DFT results

1. CaZrCo4Si4 in C2/m, #12, -2.25% uniaxial strain along [010], other dimensions held: PBEsol E(ε) − E(0) 6.291 meV/atom, uniaxial stress (tension positive) -6.366 GPa
2. Hf2V2N3 in R3m, #160: MACE-MPA-0 (machine-learned potential) B_0 230 GPa
3. KLaCr2O6 in P4/mmm, #123, at 8 GPa: r²SCAN average volume per atom 10.8 Å³ per atom
4. half-Heusler ScAuSn, +3% uniaxial strain along [001], other dimensions held: PBEsol lowest zone-centre optic mode frequency (negative when imaginary) 149.2 cm⁻¹
5. kyanite (Al2SiO5), +1.5% uniaxial strain along [001]: r²SCAN hole effective mass (harmonic mean over directions) 2.384 m_e, E(ε) − E(0) 1.903 meV/atom, uniaxial stress (tension positive) 4.742 GPa
6. full-Heusler NiRh2Sn: PBE enthalpy of formation -0.24 eV/atom
7. GaAl2As3 in P3m1, +1% biaxial strain in the (0001) plane: revPBE+D3(BJ) E(ε) − E(0) 2.226 meV/atom, average in-plane stress (tensile positive) 1.611 GPa
8. TiSnS3Se in P3m1, #156: r2SCAN+D3(BJ) CBM effective mass 0.81 m_e
9. Cd3In2GeO8 in Cm: LDA lattice constant a 17.99 Å, cell length b 3.356 Å, c-axis lattice parameter 6.141 Å, mass per unit volume 6.923 g cm⁻³, avg. NN distance r_NN 2.021 Å, β angle of the conventional unit cell 96.83 deg
10. Ta2WMoSi8 in Cmm2, -3% biaxial strain in the (100) plane: PBE average volume per atom 13.5 Å³ per atom
11. YTlSSe in R3m, #160: MACE-MPA-0 (machine-learned potential) polycrystalline shear modulus in the Voigt-Reuss-Hill approximation 21.71 GPa, isotropic Young's modulus in the Voigt–Reuss–Hill (VRH) scheme 54.25 GPa, elastic tensor component C11 71.39 GPa, elastic tensor component C12 18.60 GPa, elastic tensor component C13 20.26 GPa, elastic tensor component C33 64.00 GPa
12. orthorhombic platinum monogermanide, +2.25% biaxial strain in the (001) plane, other dimensions held: PBE mean density of states in a window of roughly ±0.2 eV centred on E_F 0.256 states/eV per atom
13. IrAl2 in P4/mmm, #123: PBE (remark: without LO-TO splitting) top zone-centre optical mode 368 cm⁻¹
14. Ge11Si in Cm, #8: PBEsol (remark: doubtful: it includes the strain energy of another functional's geometry) enthalpy of formation 0.01 eV/atom
15. HoAuSn in F-43m, #216: PBEsol magnetic moment per atom 1.23 μB per atom
16. ordered AlP0.25As0.75 in Amm2, #38: WC hole effective mass (harmonic mean over directions) 0.239 m_e
17. potarite (PdHg): PBEsol+SOC mean density of states in a window of roughly ±0.2 eV centred on E_F 0.261 states/eV per atom, avg. Fermi velocity v_F 9.983 10⁵ m/s
18. ThRu2Ge2 in I4/mmm, #139: AM05 average volume per atom 17.8 Å³ per atom
19. ordered Mg0.5Zn0.5O in P3m1, #156: LDA calculated band gap 1.59 eV; vs observed: Mg0.5Zn0.5O (alloy): band gap = 4.5 eV (film, metastable solid solution)
20. HfZrGe2O8 in P2, on the lattice of HfZrTi2O8: PBEsol+U (remark: doubtful) hole effective mass (harmonic mean over directions) 2.977 m_e
21. ordered PbS0.5Te0.5 in Pmm2, #25: GLLB-SC hole effective mass (harmonic mean over directions) 0.162 m_e
22. cubic fluorite tin(IV) oxide, on the lattice of ZrO2: PBEsol calculated band gap 0.00 eV; vs observed: unstrained SnO2 (rutile, P42/mnm): band gap = 3.8 eV (powder, UV-vis-NIR diffuse reflectance)
23. ordered Sn0.5Ge0.5 in R-3m, #166: PET-OMAD-S (machine-learned potential) (remark: without LO-TO splitting) top zone-centre optical mode 244 cm⁻¹
24. Al3As2Sb in I-4m2, -1% biaxial strain in the (001) plane: PET-OMAD-S (machine-learned potential) E(ε) − E(0) 1.445 meV/atom, average in-plane stress (tensile positive) -0.921 GPa